{"compound": "AlInS3", "space_group": "Cm", "system": "-1% uniaxial strain parallel to [010]", "method": "PBE+D3(BJ)", "unit-cell edge length a [angstrom]": 6.313, "length of lattice vector b [angstrom]": 3.638, "length of lattice vector c [angstrom]": 8.952, "ρ_calc [g cm⁻³]": 3.844, "mean nearest-neighbour distance [angstrom]": 2.394, "shortest bond length from In to its first coordination sphere [angstrom]": 2.460}
{"compound": "Mn3MoSr4O12", "space_group": "P4/mmm", "method": "PBE+U", "unit-cell edge length a [angstrom]": 5.616, "length of lattice vector c [angstrom]": 7.814}
{"compound": "CuLiCl2", "space_group": "P4/mmm", "method": "HSE06", "theoretical energy band gap [eV]": 2.5}
{"compound": "MnCoFe4", "space_group": "Pm", "method": "LDA", "theoretical energy band gap [eV]": 0.0}
{"compound": "Co2IrRu", "space_group": "C2/m", "system": "-1.6% uniaxial strain parallel to [010]", "method": "PBE", "remark": "doubtful", "total magnetic moment per atom [μB/atom]": 0.6}
{"compound": "Ga2In2PAs3", "space_group": "R3m", "method": "PBEsol", "unit-cell edge length a [angstrom]": 4.116, "length of lattice vector c [angstrom]": 40.45, "ρ_calc [g cm⁻³]": 5.245, "mean nearest-neighbour distance [angstrom]": 2.476}
{"compound": "CoRuSi4", "space_group": "R-3m", "system": "at 16 gigapascals", "method": "PBE", "mean atomic volume [Å³ per atom]": 13}
{"compound": "Sc2CO", "space_group": "R-3m", "method": "WC", "remark": "doubtful: it includes the strain energy of another functional's geometry", "heat of formation [eV atom⁻¹]": -2.0}
{"compound": "hafnium titanate (HfTiO4)", "space_group": "I-4m2", "method": "PBEsol", "mean atomic volume [Å³ per atom]": 12}
{"compound": "lithium gallate (LiGaO2)", "space_group": "P4/mmm", "method": "PBE", "theoretical energy band gap [eV]": 0.8, "experimental value": "LiGaO2 (Pna21): band gap = 5.6 eV (powder, optical band gap)"}
{"compound": "PZT 50/50 (Pb2ZrTiO6)", "space_group": "Pmm2", "method": "r2SCAN", "remark": "doubtful: it includes the strain energy of another functional's geometry", "heat of formation [eV atom⁻¹]": -2.7}
{"compound": "AlMn3C", "space_group": "Pm-3m", "method": "PBEsol", "theoretical energy band gap [eV]": 0.0}
{"compound": "NbNaS2", "space_group": "P63/mmc", "system": "(10-10)-plane biaxial strain: -3.6%", "method": "PW91", "elastic strain energy [meV/atom]": 26.73, "mean in-plane stress σ∥ (positive = tensile) [GPa]": -6.732}
{"compound": "SnZrCaPbO6", "space_group": "F-43m", "method": "PBE", "heat of formation [eV atom⁻¹]": -2.2}
{"compound": "Sn7Si", "space_group": "Cm", "method": "PBEsol", "shortest bond length from Si to its first coordination sphere [angstrom]": 2.636, "distance from silicon to the furthest atom in its first coordination sphere [angstrom]": 2.681}
{"compound": "AlGaSb2", "space_group": "P3m1", "method": "PBEsol", "mean atomic volume [Å³ per atom]": 29}
{"compound": "GaMn3", "space_group": "Pm-3n", "method": "PBE", "remark": "not the ground state; doubtful", "D(E) averaged from about 0.2 eV below to about 0.2 eV above EF [states/eV per atom]": 1.412, "spin polarisation in the vicinity of the Fermi level [%]": 31.21, "highest spin moment of any atom [μ_B]": 0.372, "experimental value": "GaMn3 (I4/mmm): ordered moment = 3 μB (powder, for Mn, neutron diffraction)"}
{"compound": "Ni3Pt3Fe2", "space_group": "P4mm", "method": "MACE-MPA-0 (machine-learned potential)", "shear modulus (VRH average) [GPa]": 97.09, "Hill-averaged Young's modulus [GPa]": 254.6, "elastic stiffness constant C11 [GPa]": 318.6, "elastic stiffness constant C12 [GPa]": 171.6, "elastic stiffness constant C13 [GPa]": 182.8, "elastic stiffness constant C33 [GPa]": 307.4}
{"compound": "AlCdZr4C2", "space_group": "P-6m2", "system": "(0001)-plane biaxial strain: -1.5%", "method": "PET-OMAD-S (machine-learned potential)", "elastic strain energy [meV/atom]": 5.931, "mean in-plane stress σ∥ (positive = tensile) [GPa]": -3.661}
{"compound": "bismuth sulfide (Bi2S3)", "space_group": "R-3m", "system": "(0001)-plane biaxial strain: -0.75%", "method": "rev-vdW-DF2", "elastic strain energy [meV/atom]": 0.945, "mean in-plane stress σ∥ (positive = tensile) [GPa]": -0.735}
{"compound": "AlScCu2O4", "space_group": "C2/m", "method": "r2SCAN", "remark": "doubtful: it includes the strain energy of another functional's geometry", "heat of formation [eV atom⁻¹]": -2.4}
{"compound": "tetragonal PdBi2", "method": "LDA", "mean atomic volume [Å³ per atom]": 24, "experimental value": "volume = 24.46 Å³/atom (diffraction)"}
{"compound": "CaMg2Sb2", "space_group": "P-3m1", "method": "HSE06@PBE", "theoretical energy band gap [eV]": 1.3}
{"compound": "PdCo3B2", "space_group": "Fmm2", "method": "RPBE", "total magnetic moment per atom [μB/atom]": 0.5}